Simulation summary

crystal; space group; case; method; remark; result; experiment
Zr8Zn4InGa3; Immm; -1.5% biaxial strain in the (010) plane; r²SCAN; -; "average DOS within approximately ±0.4 eV of the Fermi level 0.663 states/eV per atom; elastic strain energy 3.352 meV per atom; average in-plane stress (σxx + σyy)/2 (tensile > 0) -1.867 GPa"; -
MnPdSeS3; Cm; -0.8% uniaxial strain along [010]; HSE06; -; calculated band gap 0.0 eV; -
Sb2SSeTe; C2/m; -3% biaxial strain in the (100) plane; rev-vdW-DF2; -; volume 27 Å³/atom; -
Hf4N3; C2/m; -; r2SCAN+D3(BJ)-ATM; -; volume 13 Å³/atom; -
SiBi4Se7; P-3m1; -1.5% biaxial strain in the (0001) plane; vdW-DF-C09; -; calculated smallest valence-to-conduction band gap at the same k-point 0.524 eV; -
Mn3Si; Pm-3n; at 6 GPa; HSE06; doubtful: the cell isn't fully relaxed; magnetization M 2.6 μB/atom; -
KNaZnO2; C2/m; -; r²SCAN; -; volume 15 Å³/atom; KNaZnO2 (P21/c): volume 15.13 Å³/atom (diffraction)
In3P2Sb; I4/mmm; -; r²SCAN; -; E_f 0.0 eV per atom; -
Cs2NpCl6; Fm-3m; -; PBEsol; -; "lattice constant a 10.53 angstrom; crystallographic density Dx 4.071 g/cm³; average nearest-neighbor distance 2.833 angstrom"; -
Zr4Au; C2/m; -; PET-OMAD-S (machine-learned potential); -; "GH 23.41 GPa; polycrystalline Young's modulus (Hill) 64.97 GPa; Hill-averaged Poisson ratio 0.387; vL (polycrystal) 3.788 km/s; shear sound speed (polycrystalline) 1.624 km/s; Debye temperature ΘD from the average sound velocity 198.0 K"; -
Na2GeSSe2; Cmc21; -; PET-MAD-S 1.6 (machine-learned potential); -; E_f -0.9 eV per atom; -
RhPt3; Pm-3m; +1.2% biaxial strain in the (001) plane; PBEsol; -; "average DOS within approximately ±0.2 eV of the Fermi level 1.788 states/eV per atom; mean Fermi speed 3.472 10⁵ m/s; elastic strain energy 4.042 meV per atom; average in-plane stress (σxx + σyy)/2 (tensile > 0) 3.597 GPa"; -